monoclinic Hf$_{3}$S$_{7}$SeTi (Cm), neutral selenium-on-sulfur antisite defect (Se$_{S}$) (site 3 of 7), simulation box of 36 atoms
functional: LDA
calculated largest spacing between adjacent energy levels near the Fermi level: 0.352 eV
calculated highest occupied to lowest unoccupied eigenvalue gap: 0.352 eV

monoclinic Ba$_{2}$SSe$_{3}$Si (P2$_{1}$/m), neutral selenium vacancy (V$_{Se}$) (site 2 of 2), simulation box of 28 atoms
functional: HSE06
calculated largest spacing between adjacent energy levels near the Fermi level: 2.877 eV
calculated highest occupied to lowest unoccupied eigenvalue gap: 2.877 eV

tetragonal AgBa$_{2}$CuF$_{2}$Te$_{2}$ (P-4m2)
functional: HSE06
calculated largest spacing between adjacent energy levels near the Fermi level: 2.385 eV
calculated highest occupied to lowest unoccupied eigenvalue gap: 2.385 eV

HfO2 (Pca21)
functional: HSE06
calculated largest spacing between adjacent energy levels near the Fermi level: 6.010 eV
calculated highest occupied to lowest unoccupied eigenvalue gap: 6.010 eV
lab value: HfO2 (amorphous): band gap 5.7 eV (electron energy loss spectroscopy)

O1-NiO2 (P-3m1), Cr substituting for Ni, 1 in 9
functional: r2SCAN+rVV10
calculated largest spacing between adjacent energy levels near the Fermi level: 0.356 eV
calculated highest occupied to lowest unoccupied eigenvalue gap: 0.356 eV

trigonal As$_{2}$Ge$_{2}$Te$_{5}$ (P-3m1), cadmium replacing germanium (Cd$_{Ge}$), dopant: Cd, 12.5%
functional: HSE06
calculated largest spacing between adjacent energy levels near the Fermi level: 0.694 eV
calculated highest occupied to lowest unoccupied eigenvalue gap: 0.694 eV

triclinic AlCu$_{2}$InSSe$_{3}$ (P1)
functional: LDA
calculated largest spacing between adjacent energy levels near the Fermi level: 0.291 eV
calculated highest occupied to lowest unoccupied eigenvalue gap: 0.291 eV

Mg2CdZnSe4 (I-42m), I substituting for Se, 1 in 16
functional: r2SCAN
calculated largest spacing between adjacent energy levels near the Fermi level: 2.127 eV
calculated highest occupied to lowest unoccupied eigenvalue gap: 0.000 eV

monoclinic Fe$_{2}$LiN$_{3}$Sr$_{2}$ (C2/c), cobalt replacing iron (Co$_{Fe}$), 1 out of 8
functional: B3LYP
calculated largest spacing between adjacent energy levels near the Fermi level: 2.049 eV
calculated highest occupied to lowest unoccupied eigenvalue gap: 2.049 eV
net spin magnetisation per cell: 1 μB
largest on-site spin moment: 2.873 μB

double perovskite AlO$_{6}$Sr$_{2}$Ta, tin replacing tantalum (Sn$_{Ta}$), 1 out of 4
functional: HSE06
remark: doubtful: the moment doesn't fit the electron count, so bands are partly filled on this k-mesh
calculated largest spacing between adjacent energy levels near the Fermi level: 4.941 eV
calculated highest occupied to lowest unoccupied eigenvalue gap: 0.000 eV
net spin magnetisation per cell: 0.500 μB
largest on-site spin moment: 0.066 μB

monoclinic In$_{2}$N$_{6}$Sc$_{3}$Y (C2)
functional: r2SCAN
calculated largest spacing between adjacent energy levels near the Fermi level: 1.879 eV
calculated highest occupied to lowest unoccupied eigenvalue gap: 1.879 eV

rhombohedral H$_{6}$Li$_{4}$Os (R-3c)
functional: vdW-DF2
calculated largest spacing between adjacent energy levels near the Fermi level: 2.817 eV
calculated highest occupied to lowest unoccupied eigenvalue gap: 2.817 eV

monoclinic AgInO$_{8}$Se$_{2}$ (C2/m), neutral oxygen vacancy (V$_{O}$) (site 3 of 3), simulation box of 36 atoms
functional: evGW0@PBEsol
calculated largest spacing between adjacent energy levels near the Fermi level: 4.017 eV
calculated highest occupied to lowest unoccupied eigenvalue gap: 4.017 eV

arsenopyrite-type IrN$_{2}$
functional: DD-RSH-CAM
calculated largest spacing between adjacent energy levels near the Fermi level: 0.914 eV
calculated highest occupied to lowest unoccupied eigenvalue gap: 0.914 eV

rhombohedral La$_{2}$MgO$_{6}$Sn (R-3), hafnium replacing lanthanum (Hf$_{La}$), 1 out of 6
functional: TASK
calculated largest spacing between adjacent energy levels near the Fermi level: 2.359 eV
calculated highest occupied to lowest unoccupied eigenvalue gap: 1.121 eV

ZnAl2SnO6 (R3), Sb substituting for Sn, 1 in 4
functional: HISS
calculated largest spacing between adjacent energy levels near the Fermi level: 3.056 eV
calculated highest occupied to lowest unoccupied eigenvalue gap: 1.722 eV
net spin magnetisation per cell: 1 μB
largest on-site spin moment: 0.210 μB

rhombohedral SeTeTlY (R3m)
functional: HISS
calculated largest spacing between adjacent energy levels near the Fermi level: 1.679 eV
calculated highest occupied to lowest unoccupied eigenvalue gap: 1.679 eV

monoclinic AlGa$_{7}$N$_{6}$P$_{2}$ (Pm), neutral phosphorus vacancy (V$_{P}$) (next to 4 Ga), simulation box of 32 atoms
functional: HSE06
calculated largest spacing between adjacent energy levels near the Fermi level: 1.673 eV
calculated highest occupied to lowest unoccupied eigenvalue gap: 0.000 eV

ScAgV2O7 (C2), Mo substituting for V, 1 in 6
functional: DD-RSH-CAM
remark: doubtful
calculated largest spacing between adjacent energy levels near the Fermi level: 3.105 eV

monoclinic AlGa$_{2}$InP$_{4}$ (Pm), lead replacing indium (Pb$_{In}$), 1 out of 4
functional: rev-vdW-DF2
calculated largest spacing between adjacent energy levels near the Fermi level: 0.817 eV
calculated highest occupied to lowest unoccupied eigenvalue gap: 0.000 eV

orthorhombic I$_{4}$RbTl$_{3}$ (Cmmm), neutral iodine vacancy (V$_{I}$) (next to 1 Rb and 5 Tl), simulation box of 32 atoms
functional: r2SCAN
calculated largest spacing between adjacent energy levels near the Fermi level: 2.372 eV
calculated highest occupied to lowest unoccupied eigenvalue gap: 0.000 eV

trigonal CrS$_{4}$Se$_{2}$W$_{2}$ (P3m1)
functional: DD-r2SCANH
calculated largest spacing between adjacent energy levels near the Fermi level: 1.013 eV
calculated highest occupied to lowest unoccupied eigenvalue gap: 1.013 eV

tetragonal BaGeP$_{2}$ (I-42d), neutral germanium vacancy (V$_{Ge}$), simulation box of 32 atoms
functional: HSE06
calculated largest spacing between adjacent energy levels near the Fermi level: 0.481 eV
calculated highest occupied to lowest unoccupied eigenvalue gap: 0.118 eV

rhombohedral CdO$_{8}$Sn$_{2}$Zn$_{3}$ (R-3m)
functional: HSE06
calculated largest spacing between adjacent energy levels near the Fermi level: 2.005 eV
calculated highest occupied to lowest unoccupied eigenvalue gap: 2.005 eV

Zn3Ta2O8 (C2/c), Sc substituting for Zn (site 2 of 2), 1 in 6
functional: LDA
calculated largest spacing between adjacent energy levels near the Fermi level: 3.104 eV
calculated highest occupied to lowest unoccupied eigenvalue gap: 0.000 eV
lab value: undoped Zn3Ta2O8 (C2/c): band gap 4.5 eV (powder, UV-Vis diffuse reflectance)

MoS$_{3}$SeW, free-standing 2D crystal
functional: r2SCAN
calculated largest spacing between adjacent energy levels near the Fermi level: 1.685 eV
calculated highest occupied to lowest unoccupied eigenvalue gap: 1.685 eV

monoclinic Hg$_{2}$MgTe$_{3}$ (Cm), selenium replacing tellurium (Se$_{Te}$) (next to 2 Hg and 2 Mg), 1 out of 18
functional: HISS
calculated largest spacing between adjacent energy levels near the Fermi level: 1.400 eV
calculated highest occupied to lowest unoccupied eigenvalue gap: 1.400 eV

orthorhombic CuHfInSe$_{3}$ (Cmcm), neutral indium-on-copper antisite defect (In$_{Cu}$), simulation box of 36 atoms
functional: HSE06
calculated largest spacing between adjacent energy levels near the Fermi level: 1.229 eV
calculated highest occupied to lowest unoccupied eigenvalue gap: 0.000 eV

majindeite (Mg$_{2}$Mo$_{3}$O$_{8}$), manganese replacing molybdenum (Mn$_{Mo}$), 1 out of 6
functional: r2SCAN+rVV10
remark: doubtful: a label or description may not fit the structure that was computed
calculated largest spacing between adjacent energy levels near the Fermi level: 0.802 eV
calculated highest occupied to lowest unoccupied eigenvalue gap: 0.802 eV

delafossite ScCuO2 (R-3m), Rh substituting for Sc, 1 in 7
functional: HSE06
calculated largest spacing between adjacent energy levels near the Fermi level: 3.330 eV
calculated highest occupied to lowest unoccupied eigenvalue gap: 3.330 eV
lab value: undoped ScCuO2 (3-layer polytype, R-3m): optical gap 3.88 eV (powder, UV-vis absorption spectra)

wolframite-type InO$_{4}$Ta, copper replacing tantalum (Cu$_{Ta}$), 1 out of 4
functional: PBEsol
calculated largest spacing between adjacent energy levels near the Fermi level: 3.046 eV
calculated highest occupied to lowest unoccupied eigenvalue gap: 0.075 eV

orthorhombic LiMnO$_{4}$ (Cmcm), magnesium replacing lithium (Mg$_{Li}$), 1 out of 8
functional: r2SCAN+rVV10
calculated largest spacing between adjacent energy levels near the Fermi level: 1.642 eV
calculated highest occupied to lowest unoccupied eigenvalue gap: 0.000 eV